Within r²SCAN, BaFBr (space group #62) is found to have a computed energy band gap of 5.5 eV. Measurements on BaFBr (P4/nmm) find an optical gap of 7.6 eV (excitation spectrum threshold).

Within WC, the Ta-Nb-W compound Ta2Nb3W (space group #8) is found to have a computed energy band gap of 0.0 eV.

SrTiSb (strontium titanium antimonide) (space group #139) (ε_biax = -0.5% in the (110) plane) was studied in r²SCAN, where its computed energy band gap equals 0.0 eV.

Within SG4, YVO4 (space group P4/nbm) is found to have a computed energy band gap of 2.2 eV. When YVO4 (zircon, I41/amd) is measured, the band gap is 3.8 eV (single crystal, optical absorption and reflectance).

K2TlPO4 (space group #121) was studied in HSEsol, where its computed energy band gap equals 4.8 eV.

Within PBEsol+DMFT, the Nb-Co-Al compound NbCo4Al (space group #216) is found to have a computed energy band gap of 0.0 eV.

Within r2SCAN+rVV10, BaCO3 (space group #160) (ε_biax = -0.5% in the (0001) plane) (remark: doubtful: it relaxed to a cell whose proportions differ from the given one's by over 8%) is found to have a computed energy band gap of 5.3 eV.

Within r2SCAN+D3(BJ), LuInOS (space group #67) is found to have a computed energy band gap of 0.0 eV.

Within HISS, PbSnTe2 (lead tin telluride) (space group #160) (under uniaxial strain of +2.4% in the [1-100] direction, other dimensions fixed) is found to have a computed energy band gap of 0.8 eV.

Within HSE12s, HfZr2N (hafnium zirconium nitride) (space group #5) is found to have a computed energy band gap of 0.0 eV.

the Ti-Ru-Al compound TiRuAl5 (space group #123) was studied in HSE06, where its computed energy band gap equals 0.0 eV.

Within HSE06, the Co-Rh-Ni-Mg compound Co2RhNi3Mg6 (space group #71) is found to have a computed energy band gap of 0.0 eV.

Within HSE06, Ga3NO3 (space group #166) (lattice parameters set to Al3NO3 values) is found to have a computed energy band gap of 4.4 eV.

the Zr-Cu-Ga compound Zr6CuGa (space group #200) was studied in TM, where its computed energy band gap equals 0.0 eV.

GaB3Sb4 (space group #25) was studied in HSE06, where its computed energy band gap equals 0.5 eV.

ZrNbWN3 (space group P-3m1) was studied in r²SCAN, where its computed energy band gap equals 0.0 eV.

Within PBEsol, BaAg2GeSSe3 (space group #1) (+2% uniaxial strain parallel to [100]) (remark: doubtful: the gap is so narrow that the bands may be crossed or inverted) is found to have a computed energy band gap of 0.1 eV.

Within mBEEF, ZnSe (zinc selenide) (space group #225) (biaxially strained by +3% in the (001) plane, cell otherwise fixed) is found to have a computed energy band gap of 0.0 eV. In the lab, unstrained ZnSe (zincblende, F-43m) shows a band gap of 2.7 eV (298 K).

Within r²SCAN, ZnC4H4Se4 (space group C2) is found to have a computed energy band gap of 2.1 eV.

Mg2ScNbO6 (magnesium scandium niobium oxide) (space group #146) was studied in HSE06, where its computed energy band gap equals 5.4 eV.

Within r2SCAN+D3(BJ), MgAu2S4 (magnesium gold sulfide) (space group #88) is found to have a computed energy band gap of 0.9 eV.

the Sc-Ir-Ag compound Sc2IrAg (space group #123) was studied in HSEsol+SOC, where its computed energy band gap equals 0.0 eV.

Within HISS, MgPb3Sn2Se6 (space group P3m1) (+1.8% shear strain between [11-20] and [1-100]) is found to have a computed energy band gap of 0.3 eV.

Within r²SCAN, CdZn3W4O16 (space group P2) (+2% biaxial strain in the (100) plane, other dimensions held) is found to have a computed energy band gap of 3.3 eV.